First-principles data

r²SCAN+rVV10 run on Rh2SbTe6 (space group R-3, rhombohedral) finished: mass per unit volume = 7.67 g/cc, energy above the convex hull of competing phases = 31 meV/atom, atomization energy per atom = 3.61 eV/atom, DOS(EF) = 0.30 per eV per atom
r²SCAN+rVV10 run on GeTaSe4 (space group P2_1, monoclinic) finished: mass per unit volume = 6.83 g/cc, atomization energy per atom = 4.42 eV/atom
r2SCAN run on Ca3Ni4B4N3 (space group I4/mmm, tetragonal) finished: incompressibility = 152 GPa
r²SCAN+rVV10 run on AuSbO2 (space group P2_1/c, monoclinic) finished: mass per unit volume = 9.87 g/cc, energy above the convex hull of competing phases = 91 meV/atom, atomization energy per atom = 4.16 eV/atom, DOS(EF) = 0.10 per eV per atom
HSE06 run on (NO2)Cu2F5 (space group C2/c, monoclinic) finished: calculated Eg (direct) = 3.55 eV
r2SCAN run on bct5 Si, no spin finished: ΔEf = 0.37 eV/atom
r2SCAN run on NbWTe4 (space group P-1, triclinic) finished: ΔEf = -0.31 eV/atom
r2SCAN run on LuMn4C4 (space group I4/m), (100) surface finished: surface formation energy = 1.92 J/m2
r2SCAN run on Na2MgMn2P2H2 (space group I4/mmm, tetragonal) finished: atomic volume = 14.8 Å3/atom
r²SCAN+U run on GeVF5 (space group C2/c, monoclinic) finished: ΔEf = -2.73 eV/atom
r²SCAN+rVV10 run on WOI2 (space group P-1, triclinic) (remark: the magnetic order is undecided) finished: site magnetic moment (max.) = 0.05 Bohr magnetons, net magnetization = 0.00 T, magnitude of the spin polarization at the Fermi level = 33 %, magnetic energy difference ΔE = E_other − EFM (lowest-energy other order) = 1 meV per magnetic atom
r²SCAN+rVV10 run on InGe2Sb(114) slab (space group I-42d, tetragonal) finished: surface formation energy = 0.71 J/m2
r2SCAN run on BaAl2TeO6 (space group P4mm) finished: net magnetization = 0.00 μ_B/atom
r2SCAN run on LiCr4AlC2 (space group Pmma, orthorhombic) finished: ΔEf = 0.03 eV/atom
r²SCAN+rVV10 run on ZnCN2 (space group I-4m2) finished: atomic volume = 12.8 Å3/atom; vs lab value: ZnCN2 (I-42d): volume = 13.16 Å³/atom (293 K, diffraction)
r2SCAN run on MnCu3Al4 (space group R-3m), (0001) surface finished: surface formation energy = 1.38 J/m2
r²SCAN+U run on FePO4 (space group Pbca, orthorhombic) finished: calculated energy band gap = 3.10 eV
LAK run on ordered Rb0.25K0.75Si (space group P-43n, cubic) finished: net magnetization = 0.00 μ_B/atom
r2SCAN run on Ba3Sc2V2P2O5 (space group I4/mmm, tetragonal) finished: mass per unit volume = 5.06 g/cc, energy above the convex hull of competing phases = 7 meV/atom, atomization energy per atom = 5.76 eV/atom
r²SCAN+U run on Y2NiSiO6 (space group P2_1/c, monoclinic) finished: ΔEf = -3.19 eV/atom
r²SCAN+rVV10 run on Pt4CuSb3 (space group P6/mmm, hexagonal) finished: ΔEf = -0.03 eV/atom
r²SCAN+rVV10 run on SrCoMoN3 (space group Cc) finished: net magnetization = 0.00 μ_B/atom
r2SCAN run on ScGeNbO6 (space group P-1, triclinic) finished: atomic volume = 10.7 Å3/atom
r2SCAN run on Cu2GaAlS4 (space group I-4) finished: incompressibility = 87 GPa
r2SCAN run on Rh4PtZn4Ge (space group R-3m, rhombohedral) finished: mass per unit volume = 11.60 g/cc, energy above the convex hull of competing phases = -1 meV/atom, atomization energy per atom = 4.30 eV/atom, DOS(EF) = 0.26 per eV per atom
r2SCAN run on LiTiFeGa (space group F-43m) finished: ΔEf = -0.19 eV/atom
r²SCAN+rVV10 run on Cd4O(OH)3Cl3 (space group C2/m, monoclinic) finished: atomic volume = 15.9 Å3/atom
r2SCAN run on Sc2HfN (space group R-3m) finished: atomic volume = 17.4 Å3/atom
PBEsol+DMFT at 600 K with a fixed double counting run on CoPdGe (space group Cmcm, orthorhombic), double counting: fixed, kelvin: 600 finished: magnetic-ion contribution to the states at the poorer edge of the DMFT gap (0 if there is no gap or a wide band sets it) = 0.00 %
r2SCAN run on YGaMoO6 (space group Pna2_1, orthorhombic) finished: atomic volume = 11.4 Å3/atom
r2SCAN run on SrTa2H6 (space group Cc, monoclinic) finished: ΔEf = -0.35 eV/atom
r2SCAN run on MnAl3 (space group I4/mmm, tetragonal) finished: mass per unit volume = 3.92 g/cc, energy above the convex hull of competing phases = 4 meV/atom, atomization energy per atom = 3.72 eV/atom, DOS(EF) = 0.40 per eV per atom; vs lab value: MnAl3 (phase not stated): density = 3.896 g/cm³ (X-ray)